Simulation summary

Crystal, Space group, System, Functional, Remark, Result, experimental value
monoclinic tungsten(VI) oxide, "P21/c, #14", spin polarization neglected, r²SCAN+rVV10, -, volume per atom 12.8 Å3/atom, WO3 (P21/c): volume 13.24 Å³/atom (diffraction)
Rh40Be19Si21, I4/m, -, r2SCAN, -, bulk elastic modulus 253 GPa, -
Ta4Ge, C2, -, r2SCAN, -, volume per atom 17.6 Å3/atom, -
O4RuZr, "P-1, #2", -, r2SCAN, -, formation energy -2.40 eV/atom, -
TaMnFe2OsGe, Cmc21, (111) surface, r²SCAN+rVV10, -, surface energy γ 2.61 J m⁻², -
HfSi3, "I4/mmm, #139", -, r2SCAN, -, density 6.25 g/cm³; formation energy with respect to competing phases 272 meV atom⁻¹; cohesive energy (E_coh) 5.25 eV/atom; total density of states (TDOS) at EF 0.33 per eV per atom, -
Gd2CrTiO6, P21/c, -, r²SCAN+U, -, density 7.33 g/cm³, -
hcp Fe, P63/mmc, (0001) surface, r2SCAN, -, surface energy γ 2.32 J m⁻², Fe (phase not stated): mean surface energy 2.1 J/m² (generally measured just below melting point)
vanadium(III) oxide, "Pbcn, #60", -, r²SCAN+U, the magnetic order is undecided, maximum on-site magnetic moment 1.55 μB; μ_0M_s 0.95 T; energy of the lowest non-ferromagnetic order relative to the ferromagnetic state -0.1 meV per magnetic atom, "V2O3 (phase not stated): ordered moment 1.2 μB (for V, antiferromagnetic insulating phase)"
ClCo2F3, "P-1, #2", -, r²SCAN+U+rVV10, -, maximum on-site magnetic moment 2.65 μB; μ_0M_s 0.21 T; energy of the lowest non-ferromagnetic order relative to the ferromagnetic state -7 meV per magnetic atom, -
Cu3O5W, "Cm, #8", -, r²SCAN+U, -, formation energy -1.31 eV/atom, -
CaNiScO4, P21/c, -, r²SCAN+U, -, volume per atom 11.2 Å3/atom, -
Ga2Hf2N, "P-1, #2", -, r2SCAN, -, magnetic moment per atom 0.00 μB/atom, -
ZrGeSiO6, P312, -, HSE06, -, calculated Eg 5.27 eV, -
Ge2N, "P1, #1", -, r2SCAN, -, density 5.29 g/cm³; formation energy with respect to competing phases 80 meV atom⁻¹; cohesive energy (E_coh) 4.20 eV/atom, -
B2S3, P1, -, HSE06, -, calculated Eg 3.77 eV, B2S3 (phase not stated): band gap 3.7 eV
Fe2Ga4Li, "I4/mmm, #139", (112) surface, r2SCAN, perhaps lowered by a distortion, surface energy γ 1.11 J m⁻², -
YCu3As2, Pmmn, no spin, r2SCAN, -, volume per atom 16.2 Å3/atom, -
ClO3TeY3, "R3m, #160", -, r²SCAN+rVV10, -, sliding energy barrier 1.09 meV/Å^2; interlayer slip barrier (harder-to-shear interface if there are two) 1.09 meV/Å^2, -
CuHfO6Y2, "C2/c, #15", -, r2SCAN, -, density 6.93 g/cm³; cohesive energy (E_coh) 6.75 eV/atom, -
CoGe2S4, "C2, #5", -, r2SCAN, -, volume per atom 22.4 Å3/atom, -
SiTa7, "P21/m, #11", -, r2SCAN, -, volume per atom 17.4 Å3/atom, -
F4FeLi2, "I41/amd, #141", -, r²SCAN+U, -, density 3.34 g/cm³; formation energy with respect to competing phases 69 meV atom⁻¹, -
CCa2, "P42/mnm, #136", -, HSE06, -, calculated Eg 0.00 eV, -